La10Ag8LiZn (I4/mmm, #139) | DFT-PBEsol | formation energy per atom: -0.19 eV/atom
Au6InSn (Cmmm), +2.25% shear strain between [100] and [010] | DFT-PBEsol | reflectance R at λ = 589 nm: 73.72 % | refractive index at a wavelength of 589 nm: 1.891 | k at 589 nm: 4.519 | k at 193 nm: 1.843
PbO (F-43m) | rev-vdW-DF2 | formation energy per atom: -1.02 eV/atom; vs expt.: PbO (α, red, tetragonal, P4/nmm): formation enthalpy = -218.99 kJ/mol, or -1.1348 eV/atom (298.15 K)
La3Mg4Sc (P4/mmm) | DFT (LDA) | electronic density of states near the Fermi level (within about 0.2 eV): 1.045 states/eV per atom
C6H6Se4 (P2_1, #4) | r²SCAN+D3(BJ) (remark: doubtful) | hole effective mass m_h* harmonically averaged over directions: 1.821 m0
YHfIr2 (P4/mmm, #123) | DFT-HSE06 (remark: doubtful: it includes the strain energy of another functional's geometry) | formation energy per atom: -1.07 eV/atom
double perovskite tricalcium tungstate, uniaxial [100] strain of -1.2% | DFT-r2SCAN | a: 5.478 Å | b lattice parameter: 5.857 Å | c: 9.701 Å | theoretical density: 5.153 g/cm3 | mean distance to the closest neighbouring atom: 2.041 Å | shortest W–neighbor distance in the first coordination shell: 1.919 Å; vs expt.: Ca3WO6 (P21/c): a = 5.54, b = 5.79 Å (powder XRD, on the paper's own axes)
Hf3SnS5Te3 (P3m1, #156) | rev-vdW-DF2 | formation energy per atom: -1.11 eV/atom
PbHfS3 (R-3, #148), under +2.25% shear between [11-20] and [0001] | DFT-PBEsol | computed E_gap: 1.03 eV
In7Te10 (R32, #155), under 6 GPa pressure | GW (G0W0 from r²SCAN) | computed minimum vertical band gap: 1.681 eV
BaBi2O4 (Fd-3m, #227) | MACE-MPA-0 (machine-learned potential) (remark: without LO-TO splitting) | highest-frequency Γ mode without LO–TO splitting: 462 1/cm
BaInCuS3 (Cmcm, #63) | DFT-PBEsol | volume per atom: 21.4 Å³ per atom
Cd2Zn4S2TeSe3 (Cm, #8), uniaxial [001] strain of +2%, laterally clamped | DFT-r2SCAN | computed E_gap: 1.18 eV
Ti2Cu3Ru (Cmmm, #65) | DFT-r2SCAN | Θ_D (elastic): 371.8 K
CaCo2O3 (Cmmm, #65) | r²SCAN+rVV10 (remark: doubtful: it includes the strain energy of another functional's geometry) | formation energy per atom: -1.68 eV/atom
Al3B3N5Sb (Cm, #8) | DFT (LDA) | volume per atom: 14.4 Å³ per atom
ZnSnCl6 (R-3), +1.5% biaxial strain in the (0001) plane | GLLB-SC | computed E_gap: 3.60 eV
RhSi4O10 (P4/ncc, #130) | r²SCAN+rVV10 | formation energy per atom: -2.42 eV/atom
MgCu5S5Se (P3m1, #156), under biaxial strain of +1.5% in the (0001) plane | DFT-PBEsol | electronic density of states near the Fermi level (within about 0.4 eV): 0.668 states/eV per atom | E_strained − E_unstrained: 3.079 meV per atom | mean biaxial stress (tension positive): 1.823 GPa
hafnium triselenide (P2_1/m, #11) | r²SCAN+D3(BJ) | volume per atom: 23.4 Å³ per atom
C10H22MnN4O16P4 (P-1, #2) | DFT-HSE06 | computed E_gap: 4.69 eV
ordered AlP0.4As0.4Sb0.2 (C2, #5) | DFT-PBEsol (remark: doubtful) | electron band mass: 0.31 m0
La6IrO12 (R-3, #148), under biaxial strain of +1% in the (0001) plane | DFT-r2SCAN | a: 10.40 Å | c: 9.842 Å | theoretical density: 6.574 g/cm3 | mean distance to the closest neighbouring atom: 2.205 Å | shortest La–neighbor distance in the first coordination shell: 2.342 Å | longest center-to-vertex distance in the La coordination polyhedron: 2.784 Å
CuAgAl2Te4 (C2, #5) | DFT-HSE06 | computed E_gap: 2.07 eV